{"formula": "PbBr2", "sg": "P42/mnm", "case": "+1% biaxial strain in the (001) plane", "xc": "HSE06@PBE", "calculated minimum direct band gap [eV]": 3.274, "observed": "unstrained PbBr2 (Pnma): optical gap 3.93 eV (8 K, two-photon excitation spectroscopy)"}
{"formula": "SnMgO2", "sg": "P4mm, #99", "xc": "HSE06@PBE", "calculated minimum direct band gap [eV]": 2.783}
{"formula": "ordered Sc0.5In0.5N", "sg": "P3m1, #156", "case": "pressurized to 5 GPa", "xc": "HSEsol", "calculated minimum direct band gap [eV]": 2.586}
{"formula": "Sn3Ge5S4Se4", "case": "sheet, +3% biaxial strain in its plane", "xc": "DFT (LDA)", "calculated minimum direct band gap [eV]": 0.975}
{"formula": "α-Ga2O3", "sg": "R-3c, #167", "case": "uniaxial strain ε = -2% along [0001]", "xc": "DFT (LDA)", "calculated minimum direct band gap [eV]": 2.939, "observed": "unstrained Ga2O3 (corundum, R-3c): smallest direct gap 5.32 eV"}
{"formula": "ordered Hf0.5Zr0.25Ti0.25O2", "sg": "P-42m, #111", "case": "+2.4% equibiaxial strain in (001)", "xc": "PW91", "calculated minimum direct band gap [eV]": 3.307}
{"formula": "CdI2-type SnSe2", "case": "-0.5% equibiaxial strain in (0001)", "xc": "HSE06@PBE", "calculated minimum direct band gap [eV]": 1.598, "observed": "unstrained SnSe2 (P-3m1): smallest direct gap 1.62 eV (optical measurement)"}
{"formula": "BN", "sg": "F-43m", "case": "+3% biaxial strain in the (111) plane", "xc": "DFT-r2SCAN", "calculated minimum direct band gap [eV]": 8.923, "observed": "BN (hexagonal (layered), P63/mmc): smallest direct gap 6.42 eV (film, 300 K, photocurrent excitation spectroscopy)"}
{"formula": "KSbF6", "sg": "P42/mcm", "xc": "HSE06@PBE", "calculated minimum direct band gap [eV]": 7.506}
{"formula": "ordered Ge0.25Si0.75", "sg": "P3m1, #156", "xc": "DFT-HSE06", "calculated minimum direct band gap [eV]": 1.290}
{"formula": "3R-MoSe2", "case": "-3% equibiaxial strain in (0001)", "xc": "GW (G0W0 from PBE)", "calculated minimum direct band gap [eV]": 1.877, "observed": "unstrained MoSe2 (P63/mmc): smallest direct gap 1.54 eV (spectroscopic ellipsometry)"}
{"formula": "HgK2O2", "sg": "I4/mmm, #139", "case": "uniaxial strain ε = -1% along [110]", "xc": "DFT-PBE", "calculated minimum direct band gap [eV]": 2.296}
{"formula": "La8N4O3Se3", "sg": "Pm, #6", "xc": "DFT-PBEsol", "calculated minimum direct band gap [eV]": 1.438}
{"formula": "BiInGa2O6", "sg": "P-3m1", "xc": "rSCAN", "calculated minimum direct band gap [eV]": 2.161}
{"formula": "PtNa2H6", "sg": "Fm-3m, #225", "case": "(001) plane strained biaxially by +3%, remaining dimensions unchanged", "xc": "DFT-PBEsol", "calculated minimum direct band gap [eV]": 4.165}
{"formula": "BiNbLi2O6", "sg": "R3, #146", "xc": "HSE06@PBE", "calculated minimum direct band gap [eV]": 3.028}